Within GGA-PBE, cubic tin (space group Pm-3m, #221) is found to have a density of 6.744 g/cm³, a mean distance to the nearest neighbour of 3.080 Å, a lattice constant a of 3.080 Å and a mean distance from the Sn site to its 6 nearest neighbours of 3.080 Å. When Sn (white (β), I41/amd) is measured, the density is 7.28 g/cm³ (298 K).
orthorhombic Ag3Sn (+4.5% biaxial strain in (010), no Poisson relaxation) was studied in GGA-PBEsol, where its mean distance to the nearest neighbour equals 2.956 Å, its shortest distance from Sn to its first shell of neighbours equals 2.964 Å and its longest distance from Sn to its first shell of neighbours equals 3.102 Å.
Within LDA, rhombohedral ordered Mg0.2Zn0.8O (space group R3m, #160) (remark: doubtful: it includes the strain energy of another functional's geometry) is found to have a formation energy of -1.85 eV per atom.
Within GGA-PBE, hexagonal Na6SiO (space group P-6m2, #187) is found to have a density of states within about 0.2 eV of the Fermi level of 0.329 states/eV per atom.
orthorhombic iron antimonate (space group F222, #22) (ε_biax = +0.8% in the (100) plane) was studied in r²SCAN, where its volume equals 12.5 Å³ per atom.
Within PBE+D3(BJ), 1T-platinum diselenide (pressure: 0.5 GPa) is found to have a resistivity times mean free path, ρλ (in the basal plane) of 26.12 10⁻¹⁶ Ω m² and a resistivity times mean free path, ρλ (along c) of 31.34 10⁻¹⁶ Ω m².
Within PBE+U, trigonal Mg2CoF6 (space group P-31c, #163) is found to have a formation energy of -3.32 eV per atom.
Zn2SSe (space group Cm) was studied in Stillinger-Weber (force field), where its shear modulus (Hill average) equals 33.17 GPa and its Young's modulus (Hill average) equals 87.60 GPa.
Within GGA-PBEsol, orthorhombic ordered TiSi0.5Ge0.5 (space group Pmmm, #47) (ε_biax = +0.75% in the (001) plane) is found to have a lattice constant a of 3.658 Å, a lattice constant b of 3.800 Å, a lattice constant c of 4.307 Å, a density of 5.449 g/cm³, a mean distance to the nearest neighbour of 2.637 Å and a shortest distance from Si to its first shell of neighbours of 2.637 Å.
Within GGA-PBE, LuScTa2O8 (space group P2) (+1.6% biaxial strain in the (001) plane) is found to have a mean in-plane stress, positive in tension of 4.180 GPa.
orthorhombic ordered TiNCl0.5Br0.5 (space group Pmm2, #25) was studied in LDA, where its calculated band gap equals 0.49 eV.
Within r2SCAN+D4, Al2SeS (space group P-6m2) (+1.6% biaxial strain in the (0001) plane) is found to have a calculated band gap of 1.57 eV.
Within SevenNet-l3i5 (machine-learned potential), rutile tin dioxide (ε_biax = -1% in the (001) plane) (remark: without LO-TO splitting) is found to have a highest zone-center phonon of 740 cm⁻¹. In the lab, unstrained SnO2 (rutile, P42/mnm) shows a highest zone-centre phonon of 777 cm⁻¹ (single crystal, B2g mode).
Within GGA-PBE, tetragonal ordered Ta0.5Nb0.5C (space group P4/mmm, #123) is found to have a density of states within about 0.2 eV of the Fermi level of 0.329 states/eV per atom and a mean Fermi velocity of 8.640 10⁵ m/s.
Within PET-OMat-S (machine-learned potential), baddeleyite-type titanium dioxide (space group P2_1/c, #14) is found to have a volume of 10.0 Å³ per atom. Experiment gives it a volume of 8.68 Å³/atom (diffraction).
tetragonal Al2AgCuCl8 (space group P-4, #81) was studied in SevenNet-l3i5 (machine-learned potential), where its formation energy equals -1.24 eV per atom.
Within LDA, a 2D slab of ordered W0.5Mo0.5S2 (ε_biax = -1% in plane) is found to have a calculated smallest direct gap of 1.790 eV.
trigonal NbW2CN2 (space group P3m1, #156) was studied in r²SCAN, where its volume equals 10.5 Å³ per atom.
Within GGA-PBEsol, Hf2Ti3N5 (space group Immm) (+1.5% biaxial strain in the (010) plane) is found to have a density of states within about 0.2 eV of the Fermi level of 0.371 states/eV per atom, an energy relative to the unstrained cell of 8.990 meV/atom and a mean in-plane stress, positive in tension of 9.346 GPa.
Within GGA-PBE, beta-silicon carbide (+2% uniaxial strain parallel to [001]) (remark: without LO-TO splitting) is found to have a highest zone-center phonon of 768 cm⁻¹. As measured, unstrained SiC (3C (zinc blende), F-43m) has a highest zone-centre phonon of 797.5 cm⁻¹ (292 K, FTIR reflectance).
orthorhombic ordered AlP0.5As0.25Sb0.25 (space group Pmm2, #25) (ε_biax = -2% in the (010) plane) was studied in GGA-PBEsol (remark: without LO-TO splitting), where its highest zone-center phonon equals 421 cm⁻¹.
Within HSE06@PBE, wurtzite gallium nitride (ε_biax = +2.4% in the (0001) plane) is found to have a calculated band gap of 2.57 eV. Experimentally, unstrained GaN (hexagonal, P63mc) has a band gap of 3.5 eV (0 K).
Within PBEsol+D3, Zn3SeTe2 (space group P3m1) is found to have a lowest optical phonon at the zone centre (negative if imaginary) of 29.15 cm⁻¹.
Within CHGNet 0.3.0 (machine-learned potential), tetragonal ordered In0.5Ga0.5Te (space group I4/mcm, #140) (ε_biax = +2.4% in the (001) plane) is found to have a volume of 32.7 Å³ per atom.